Simulation summary

the aqueous equilibrium [VO2F2]⁻ + HF + H2O ⇌ [VOF3(OH)(H2O)]⁻ was studied in r2SCAN-D4/SMD//B3LYP-D4 with 12 explicit outer waters (remark: not checked against measurements, and ωB97M-V/SMD's mean absolute error on binding constants is 1.8 log units), where its logarithmic equilibrium constant log K at 25 °C equals 0.0.
Au_Ta in a-Ta$_2$N (averaged over sites) was studied in r2SCAN (remark: not checked against measurements; a learned potential made the glass), where its substitutional energy with respect to bulk gold and bulk tantalum equals 2.21 eV.
Within transition-state theory on optB88-vdW//r2SCAN+rVV10, the reaction [C5H7O2]* + WF6 → F* + [C5H7O2]WF5 at a full inhibitor layer of acetylacetone (enol) (bound by Hacac + NH2* → C5H7O2* + NH3; 3.4 per nm²) on a-Si$_3$N$_4$ with an areal density of 4.3 per nm² for NH$_2$ and 4.3 per nm² for NH (10 Pa gas pressure, 1.16 nm² cell) (remark: not checked against measurements; a higher saddle may lie on the way; an unconfirmed saddle; its edge-sharing tetrahedra may be unusually reactive; one patch of a glass that a learned potential made; the slab has a lower form; with estimated vibrations) is found to have a log10 of the net turnover frequency in s⁻¹ at 250 °C, neglecting competing reactions of -25.1, a log10 of the net turnover frequency in s⁻¹ at 400 °C, neglecting competing reactions of -19.3 and a log10 of the net turnover frequency in s⁻¹ at 550 °C, neglecting competing reactions of -15.6.
the reaction Al(acac)(CH3)2* → Al(acac)(CH3)* + CH3* on Al/Sc-terminated Al3Sc(111) (acac: acetylacetonate) was studied in harmonic transition-state theory on r2SCAN+rVV10//rev-vdW-DF2 (remark: the same calculation in rev-vdW-DF2 missed its lab check on barriers), where its base-10 logarithm of the forward reaction rate constant in s⁻¹ at 200 °C equals 3.2, its base-10 logarithm of the forward reaction rate constant in s⁻¹ at 300 °C equals 5.1, its base-10 logarithm of the forward reaction rate constant in s⁻¹ at 400 °C equals 6.4, its log10 of the reverse reaction rate per site in s⁻¹ at unit coverages and 300 °C equals 4.3 and its log₁₀ of the surface reaction probability per collision from the gas phase at 300 °C equals -1.1.
An O atom (bonded to 2 Ga and 1 Zn; 2.95 Å from the defect) at an O vacancy (charge +2; the missing O was bonded to 1 In, 1 Ga and 1 Zn; nearest metals In at 2.2 Å, Ga at 2.5 Å, Zn at 2.7 Å, Zn at 3.0 Å and Ga at 3.8 Å) in amorphous In-Ga-Zn oxide (In:Ga:Zn = 1:3:2) was studied in r2SCAN (remark: such values missed their lab check; a learned potential made the glass; includes a lasting rearrangement of the glass), where its ¹⁷O QCC (C_Q) equals 5.36 MHz and its EFG asymmetry parameter η equals 0.38.
Within ωB97M-V/SMD//B3LYP-D4, the second intermediate in the aqueous cleavage of the Si-N bond of Si(OH)3-NHCH3 (a cluster model of SiCN) by water (3 further explicit waters, in pure water, associative path; at this point: adduct) is found to have a WBI(Si–N_leaving) of 0.40, a net atomic charge of the silicon centre from intrinsic atomic orbitals of 1.85 e and an intrinsic atomic orbital (IAO) charge of the departing nitrogen of -0.61 e.
Within transition-state theory on optB88-vdW//r2SCAN+rVV10, the reaction O-[C10H23Si]* + MoCl5 → O-MoCl4* + [C10H23Si]Cl at a full inhibitor layer of (dimethylamino)dimethyl(octyl)silane (bound by SiMe2(nOct)(NMe2) + H* → SiC10H23* + C2H7N; 2.7 per nm²), less one molecule per cell, on amorphous Al$_2$O$_3$ with 7.2 OH/nm² (10 Pa gas pressure, 1.11 nm² cell) (remark: not checked against measurements; an unconfirmed saddle; energies may be too low, as the slab itself rearranged; one patch of a glass that a learned potential made; the slab has a lower form; with estimated vibrations) is found to have a log10 k$_{fwd}$ (k$_{fwd}$ in s⁻¹, adsorbed reactant) at 400 °C of 3.6.
the gas-phase dissociation SnH3(iPr)⁺ (in loosely held pieces) → SnH2(iPr) + H⁺ was studied in ωB97M-V//ωB97X-D3(BJ) (remark: not checked against measurements), where its 0 K dissociation energy equals 8.32 eV.
Within PBEsol, polar orthorhombic (Pca21) ZrO2 with Sm on 12.5% of the cation sites and compensating vacancies on 3.12% of the O sites (stress-free, one quasi-random Zr28Sm4O62 cell) (remark: not checked against measurements; a more distorted form of the stress-free polar phase is lower; 4f levels left out) is found to have a calculated band gap (counting any defect levels) of 3.53 eV.
one extra H2O molecule (intact or dissociated into two OH groups) in amorphous In-Ga-Zn-O (In:Ga:Zn = 1:1:4) was studied in HSE06 (remark: a learned potential made the glass; not checked against measurements, and a related check on crystals missed), where its standard deviation over sites beside voids of the energy as two hydroxyls less that as the whole molecule equals 0.62 eV.
Within r2SCAN+rVV10, a free-standing (111) film of 5 cation layers cut from polar orthorhombic (Pca21) HfO2 (polar axis c, with 3 H2O taken up on each face and 1 × (H⁺ taken off on the positive face and H⁺ added on the negative face) per 45 Å² cell) (remark: not checked against measurements) is found to have an interplanar spacing of cation planes 1 and 2, indexed from the surface the polarization points toward of 2.949 Å, an interplanar spacing of cation planes 2 and 3, indexed from the surface the polarization points toward of 2.939 Å, an interplanar spacing of cation planes 3 and 4, indexed from the surface the polarization points toward of 2.939 Å and an interplanar spacing of cation planes 4 and 5, indexed from the surface the polarization points toward of 2.932 Å.
Within r2SCAN+rVV10, Er-doped wurtzite AlN with Er on 25% of cation sites (zero pressure, one Al$_{36}$Er$_{12}$N$_{48}$ SQS) is found to have an ε$_{11}$^S (static, ⊥ c) of 9.39 and a static dielectric tensor component ε$_{33}$ at fixed strain of 11.92.
Within HSE06 on r2SCAN+rVV10 geometries, antipolar orthorhombic (Pbca) ZrO2 with Cd on 3.12% of the cation sites and compensating vacancies on 1.56% of the O sites (stress-free, one quasi-random Zr31CdO63 cell) (remark: not checked against measurements) is found to have an E − E_Pca2_1 of -6.6 meV per formula unit.
One CO molecule in amorphous SiOCN containing 11 atomic percent hydrogen (modeled as Si$_{40}$O$_{40}$N$_{18}$C$_{10}$H$_{14}$) (most stable site in a single supercell, center 3.03 Å from the nearest unperturbed host atom, shortest guest–host distance d(O–H) = 2.67 Å) was studied in r2SCAN+rVV10 (remark: not checked against measurements; the glass is a bond-switching model; for the intact gas, which may also react with the glass), where its incorporation energy E$_{inc}$ (free-gas reference, negative means bound) equals -0.35 eV and its ZPE term in the dissolution energy equals 0.02 eV.
Within r2SCAN, MnP-type rhodium germanide (c > a > b) is found to have an a-axis length of 5.657 Å, a unit-cell parameter b of 3.324 Å and a lattice parameter c of 6.424 Å. In experiments on RhGe (Pnma), a = 5.7, b = 3.25, c = 6.48 Å (diffraction, on the paper's own axes).
Within r2SCAN molecular dynamics, a primary knock-on nitrogen atom in aluminum nitride in No. 186 (wurtzite, PKA bonded to 4 Al, 192-atom supercell at 0 K, launched away from a bonded neighbor about 3° off that bond axis, 68° from the direction to a bonded neighbor, 106° from the c axis, impact parameter 1.4 Å with the N atom 4.1 Å ahead, single trajectory at a PKA energy of 22.6 eV) is found to have a final number of aluminum vacancies (V_Al) of 0.00, a final number of nitrogen vacancies (V_N) of 1, a total number of atoms left in interstitial, off-lattice or antisite positions of 2, a N$_{repl}$ (same-species replacements) of 0.00 and a distance between the initial and final positions of the primary knock-on atom (PKA) of 4.7 Å.
aluminum-doped HfO$_2$, monoclinic P21/c polymorph, 6.25% cation-site substitution, 1.56% of O sites vacant as compensation (epitaxially strained to the (001) plane of the polar phase at 0% biaxial strain, in its own lowest-energy orientation, single Hf$_{30}$Al$_2$O$_{63}$ SQS) was studied in r2SCAN (remark: not checked against measurements), where its minimum pseudocubic lattice parameter equals 5.010 Å, its median of the three pseudocubic lattice parameters equals 5.244 Å and its max(a$_{pc}$, b$_{pc}$, c$_{pc}$) equals 5.268 Å.
the gas-phase dissociation Ru(CO)3(py)⁺ → Ru(CO)2(py) + CO⁺ (py: pyridine) was studied in ωB97M-V//ωB97X-D3(BJ) (remark: not checked against measurements), where its 0 K dissociation energy equals 9.62 eV.
the Σ19 (32-50)[0001] symmetric tilt grain boundary in hcp Hf was studied in r2SCAN + Landauer transport (remark: this method missed its lab check; may depend on the cell's size), where its AR equals 1.58 fΩ m², its mean reflection coefficient for electrons equals 44.9 % and its ballistic Landauer conductance per unit area equals 0.2852 ×10¹⁵ S/m².
Within HSE06 on r2SCAN geometries, a Ga atom (bonded to 5 O; 3.97 Å from the defect) at an O vacancy (charge 0; the missing O was bonded to 1 In and 2 Ga; nearest metals Ga at 1.7 Å, Ga at 1.7 Å, In at 2.5 Å, In at 2.9 Å and Ga at 3.2 Å) in amorphous In-Ga oxide (In:Ga = 1:1) (remark: such values missed their lab check; a learned potential made the glass) is found to have a ⁷¹Ga C_Q of -23.1 MHz.
dissociative electron ionisation of an isolated SiHFBrI molecule giving neutral SiFBrI, H⁺ and 2 outgoing electrons was studied in ωB97M-V//ωB97X-D3(BJ) (remark: not checked against measurements), where its thermodynamic threshold (T = 0 K) equals 17.27 eV.
Within r2SCAN, an O atom (bonded to 1 In and 2 Ga at 1.83 to 2.16 Å) in amorphous oxide with a metal composition of In:Ga:Zn = 1:2:1 (defect-free, melt-quenched sample 3) (remark: such values missed their lab check; a learned potential made the glass) is found to have a ¹⁷O QCC (C_Q) of 5.31 MHz and an EFG asymmetry parameter η of 0.45.
the wet-chemical oxidation of SiGe by aqueous peracetic acid as modeled at the Ge-H bond of the Ge(SiH$_3$)F$_2$-H cluster (stepwise oxidation mechanism, 3 additional explicit waters, etchant concentration 1 mol/L) was studied in LC-ωPBE-D3(BJ)/SMD//B3LYP-D4 (remark: this method missed its lab check), where its G(reactant complex) − G(separated reactants) at 25 °C equals 23.6 kJ mol⁻¹, its Gibbs free energy change for forming the intermediate adduct from the separated reactants at 25 °C equals 40.7 kJ mol⁻¹, its Gibbs free energy of TS2 (H–O formation, Ge–H and O–O cleavage, H transfer) relative to the separated reactants at 25 °C equals 151.8 kJ mol⁻¹ and its free energy of the product complex with respect to the isolated reactants at 25 °C equals -368.0 kJ mol⁻¹.
the reaction cyclo[CCHCHCHCHCH]* → CHCHCHCHCHC* on Si-terminated tetragonal MoSi2(112) was studied in RPBE//rev-vdW-DF2 (remark: the surface itself rearranges; a much lower path may exist), where its intrinsic activation energy of the surface step, from the adsorbed reactant equals 2.84 eV.
Within transition-state theory on r2SCAN+rVV10, HfCl4 adsorbed on a full inhibitor layer of acetic acid (bound by AcOH + OH* → C2H3O2* + H2O; 3.4 per nm²), less one molecule per cell, on amorphous SiO$_2$ with 4.1 OH/nm² (10 Pa gas pressure, 1.45 nm² cell) (remark: not checked against measurements; one patch of a glass that a learned potential made; the slab has a lower form; with estimated vibrations) is found to have a log10 θ$_{eq}$ of the intact molecule at 250 °C, neglecting reactions of -1.4.
Within HSE06 on r2SCAN geometries, an O atom (bonded to 1 In and 2 Ga at 1.83 to 2.14 Å) in low-density amorphous InGaZnO$_4$ (4.75 g/cm³) (defect-free, melt-quenched sample 4) (remark: such values missed their lab check; a learned potential made the glass) is found to have a ¹⁷O QCC (C_Q) of 5.02 MHz.
Within transition-state theory on PBE0-D3(BJ), the gas-phase reaction HfCp(NMe2)3 + HF → HfF(NMe2)3 + CpH (remark: not checked against measurements; the barrier from the reactants' complex may be much higher) is found to have a log10 k$_{eff}$ (s⁻¹) per molecule at 100 Pa co-reactant pressure and 200 °C of -1.0, a log10 k$_{eff}$ (s⁻¹) per molecule at 100 Pa co-reactant pressure and 300 °C of -0.4 and a log10 k$_{eff}$ (s⁻¹) per molecule at 100 Pa co-reactant pressure and 400 °C of 0.0.
the reaction CCHCHCHCHCC* + O* → CCHCHCCHCC* + OH* on Mo(110) was studied in harmonic transition-state theory on RPBE//rev-vdW-DF2, where its base-10 logarithm of the per-site forward rate constant in s⁻¹ at 200 °C and unit coverages equals -3.4, its base-10 logarithm of the per-site forward rate constant in s⁻¹ at 300 °C and unit coverages equals -0.5, its base-10 logarithm of the per-site forward rate constant in s⁻¹ at 400 °C and unit coverages equals 1.6 and its log10 of the reverse reaction rate per site in s⁻¹ at unit coverages and 300 °C equals 6.7.
Within HSE06-D3(BJ)//r2SCAN+rVV10, the reaction Ga(OCH3)* + 2 F* → Ga vacancy + GaF2(OCH3)(g) at a top Ga atom (originally bonded to 3 F and 2 O) on fluorinated β-Ga2O3(010), with 11.6 F per nm² (1.37 nm² cell) (remark: not checked against measurements; the surface is metastable, as it has a lower form) is found to have an energy cost of releasing the etch product from the surface into the gas phase of 4.77 eV.
an isolated neutral Sn–Sn atom pair (lowest electronic state found, relative to the separated-atom limit) was studied in scalar-relativistic Hartree-Fock (remark: not checked against measurements), where its interaction energy at a separation of 2.4 Å equals -0.165 eV.
the gas-phase addition reaction of MoO$_2$Br$_2$ with H$_2$ giving Mo(OH)$_2$Br$_2$ was studied in PW6B95-D3(BJ)//ωB97X-D3(BJ) (remark: not checked against measurements), where its reaction enthalpy ΔH$_r$ (298 K) equals 8.1 kJ mol⁻¹.
Ti_ML/Ta(110) (pseudomorphic) was studied in r2SCAN+rVV10 (remark: the added element's arrangement is assumed), where its work function Φ equals 3.98 eV.